PbCu3O4 [Pc] by SevenNet-0 (machine-learned potential) (remark: doubtful: it relaxed to a cell whose proportions differ from the given one's by over 8%) => G$_{VRH}$ 12.18 GPa, VRH-averaged elastic modulus E 34.97 GPa, Poisson's ratio (Voigt–Reuss–Hill average) 0.436, polycrystalline longitudinal elastic wave velocity v$_{l}$ 3.868 km s⁻¹, isotropic aggregate V$_{S}$ 1.306 km s⁻¹, θ$_{D}$ from the mean sound velocity 186.1 K
rhombohedral aluminum chloride [R-3], on the lattice of CoCl3 by SOGGA => computed VBM–CBM gap 5.19 eV
Na$_{2}$CdMnCl$_{6}$ [R3] by PET-OMat-S (machine-learned potential) => formation energy per atom -1.54 eV/atom
InGaP$_{2}$ [P3m1], (0001) plane strained biaxially by -0.75% by DFT (r2SCAN) => electron band mass 0.12 m_0; vs experimental value: InGaP2 (alloy, F-43m): electron mass 0.092 m_e (film, optically detected cyclotron resonance)
Sr$_{3}$MgO [Pm$\bar{3}$m] by DFT (PBEsol) => computed VBM–CBM gap 0.00 eV
Ag7PrO12 [Im-3] by SevenNet-l3i5 (machine-learned potential) (remark: without LO-TO splitting) => highest Γ-point phonon frequency 490 1/cm
NiCu5Sn2 [Pmm2], on the lattice of AgCu5Sn2 by DFT-LDA => DOS within ~0.2 eV of E$_{F}$ 0.387 states/eV per atom
HfSi5N8 [F-43m] by GFN1-xTB (tight binding) (remark: without LO-TO splitting) => highest Γ-point phonon frequency 889 1/cm
W$_{2}$Pt$_{2}$S$_{6}$TeSe [Cm] by DFT (r2SCAN) => DOS within ~0.4 eV of E$_{F}$ 0.315 states/eV per atom
Cu2 Hg1 S2 Se1 Sn1 Te1 [Cm] by DFT-LDA => DOS within ~0.2 eV of E$_{F}$ 0.098 states/eV per atom
NbAl6 [C2/m], +1.6% uniaxial strain along [001], other dimensions held by DFT (PBEsol) => DOS within ~0.2 eV of E$_{F}$ 0.482 states/eV per atom, elastic strain energy 2.476 meV/atom, σ (uniaxial, tension positive) 3.042 GPa
AgCNSe [Pnnm], (010) plane strained biaxially by +2.4% by DFT (r2SCAN) => distance from nitrogen to the furthest atom in its first coordination sphere 1.169 angstrom, relative change in the (010) interplanar spacing -1.398 %
Ge$_{3}$Si [P2$_{1}$/m], (001) plane strained biaxially by -1% by DFT (r2SCAN) => elastic strain energy 2.873 meV/atom, direction-averaged in-plane stress σ$_{ip}$ (positive for tension) -1.956 GPa
Mg4LaAl3 [P4/mmm], -3% biaxial strain in the (100) plane by DFT-LDA => volume 22.1 Å³/atom
NbMn$_{2}$Ga [Fm$\bar{3}$m] by DFT (PBEsol) => elastic tensor component C$_{12}$ 170.5 GPa, elastic tensor component C$_{44}$ 127.8 GPa, highest spin magnetic moment among all atomic sites 1.172 Bohr magnetons, Poisson's ratio (Voigt–Reuss–Hill average) 0.301, polycrystalline longitudinal elastic wave velocity v$_{l}$ 6.312 km s⁻¹, isotropic aggregate V$_{S}$ 3.370 km s⁻¹
In5GaP4Sb2 [Pm] by BEEF-vdW => formation energy per atom -0.16 eV/atom
PdAl2Br4Cl2 [I4/mmm], on the lattice of PdTl2Br4Cl2 by DFT (PBEsol) => nearest-neighbor distance averaged over all atoms 2.649 angstrom, mean Al-site bond distance (CN = 12) 3.518 angstrom
Co$_{2}$Pd$_{3}$Fe [Pmm2] by DFT (r2SCAN) => net spin moment 1.34 μ_B/atom
Au$_{2}$Cu$_{2}$SnBi [Cmmm] by DFT (PBEsol) => DOS within ~0.4 eV of E$_{F}$ 0.336 states/eV per atom
Hf$_{5}$Ir$_{4}$Co [P4/mmm] by BLYP (remark: not the ground state) => net spin moment 0.14 μ_B/atom
ScInTe$_{3}$ [Cmc2$_{1}$], -4.5% axial strain along [100] at fixed cross-section by HSE06+D3 => nearest-neighbor distance averaged over all atoms 2.782 angstrom, shortest bond length from Te to its first coordination sphere 2.722 angstrom, distance from tellurium to the furthest atom in its first coordination sphere 2.967 angstrom
LuTaO$_{4}$ [I4$_{1}$/a] by PET-OMat-S (machine-learned potential) => elastic tensor component C$_{11}$ 267.8 GPa, elastic tensor component C$_{12}$ 133.6 GPa, elastic tensor component C$_{13}$ 66.70 GPa, elastic tensor component C$_{33}$ 217.8 GPa, elastic tensor component C$_{44}$ 22.55 GPa
U4B3C5 [Pmm2], +1.2% uniaxial strain along [100] by SG4 => DOS within ~0.4 eV of E$_{F}$ 1.173 states/eV per atom
Cr3PtAu4 [P2/m], +2.4% uniaxial strain along [100], other dimensions held by DFT (PBEsol) => net spin moment 0.00 μ_B/atom
LiLa$_{2}$AgO$_{2}$S$_{2}$ [P$\bar{4}$m2] by HSE12s => computed E$_{g}$ (direct) 3.450 eV, reciprocal of the direction-averaged inverse hole effective mass 0.695 m_0
Ni$_{3}$AuIn$_{5}$Sn$_{3}$ [Cm] by DFT (PBEsol) => volume 20.3 Å³/atom
WC-type MoC, (0001) plane strained biaxially by +0.75% by SCAN => volume 10.4 Å³/atom
1T-Nb$_{2}$CS$_{2}$ [P$\bar{3}$m1] by rev-vdW-DF2 => volume 15.9 Å³/atom; vs experimental value: volume 15.82 Å³/atom (diffraction)
TiRuCoAl [Pmmm] by PET-OMat-S (machine-learned potential) => minimum optical phonon frequency ω$_{min}$ at the Γ point (imaginary modes negative) 195.6 1/cm
KCdGeO3F [P-6m2] by DFT (r2SCAN) => electron band mass 0.33 m_0
HfWMn$_{4}$ [F$\bar{4}$3m], +4.5% axial strain along [111] at fixed cross-section by DFT (r2SCAN) => computed VBM–CBM gap 0.00 eV
Ni$_{2}$InBi [P4mm] by DFT-LDA => formation energy per atom 0.10 eV/atom